{"formula": "LiSc2Ga2", "sg": "P4/mbm, #127", "case": "+2.4% biaxial strain in the (100) plane, other dimensions held", "xc": "DFT (PBE)", "energy relative to the unstrained cell [meV/atom]": 9.560, "mean in-plane stress, positive in tension [GPa]": 3.233}
{"formula": "CrPO4", "case": "two-dimensional structure", "xc": "HSE06 hybrid DFT", "theoretical band gap [eV]": 4.26}
{"formula": "CoAg2Cu", "sg": "P2/m, #10", "case": "+1.6% biaxial strain in the (010) plane", "xc": "DFT (PBEsol)", "magnetic moment [μB per atom]": 0.40}
{"formula": "AlBNSb", "sg": "Pmm2", "xc": "PET-OMat-S (machine-learned potential)", "formation energy [eV per atom]": 0.01}
{"formula": "KTiO3", "sg": "P4mm, #99", "xc": "MACE-MPA-0 (machine-learned potential)", "volume [Å³ per atom]": 15.6}
{"formula": "NiB", "sg": "Pm-3m, #221", "experiment": "NiB (orthorhombic, Cmcm): density 7.17 g/cm³ (theoretical density)", "xc": "DFT (PBE)", "density [g/cm³]": 7.241, "mean distance to the nearest neighbour [Å]": 2.179, "lattice constant a [Å]": 2.517, "mean distance from the B site to its 8 nearest neighbours [Å]": 2.179}
{"formula": "Cs2LiAgCl4", "sg": "P4mm", "xc": "PW91", "theoretical smallest direct gap [eV]": 3.636}
{"formula": "hcp Zn", "sg": "P6_3/mmc, #194", "case": "at 2 GPa", "xc": "DFT (PBEsol)", "change in volume [%]": -2.113}
{"formula": "Cd5ZnS5Se", "sg": "P2", "case": "+1.5% uniaxial strain along [001]", "xc": "DFT (PBEsol)", "volume [Å³ per atom]": 24.4}
{"formula": "Ag2NiV3O10", "sg": "Pm, #6", "xc": "PBE+U", "magnetic moment [μB per atom]": 0.13}
{"formula": "TiPdSi2", "sg": "P2_1/m, #11", "case": "-1.2% biaxial strain in the (100) plane", "xc": "DFT (PBEsol)", "density of states within about 0.2 eV of the Fermi level [states/eV per atom]": 0.330, "energy relative to the unstrained cell [meV/atom]": 2.441, "mean in-plane stress, positive in tension [GPa]": -2.151}
{"formula": "cassiterite (SnO2)", "case": "+1.2% biaxial strain in the (001) plane", "experiment": "unstrained SnO2 (P42/mnm): band gap 3.6 eV (300 K, optical)", "xc": "HSE06@PBE", "theoretical band gap [eV]": 2.60}
{"formula": "LaBr2", "case": "sheet", "xc": "DFT (PBEsol)", "work function [eV]": 4.05}
{"formula": "WPtSe4", "sg": "P2/m, #10", "xc": "LDA (VWN)", "density of states within about 0.2 eV of the Fermi level [states/eV per atom]": 0.560}
{"formula": "ordered GaSe0.5S0.5", "sg": "P3m1, #156", "case": "-3% biaxial strain in the (0001) plane", "xc": "PBE+D3(BJ)", "lattice constant a [Å]": 3.582, "lattice constant c [Å]": 31.89, "density [g/cm³]": 4.693, "mean distance to the nearest neighbour [Å]": 2.391, "shortest distance from S to its first shell of neighbours [Å]": 2.348, "longest distance from S to its first shell of neighbours [Å]": 2.350}
{"formula": "MgO2", "sg": "R-3m, #166", "case": "+3.6% shear strain between [1-100] and [0001]", "xc": "DFT (PBEsol)", "energy relative to the unstrained cell [meV/atom]": 2.291, "shear stress [GPa]": 2.052}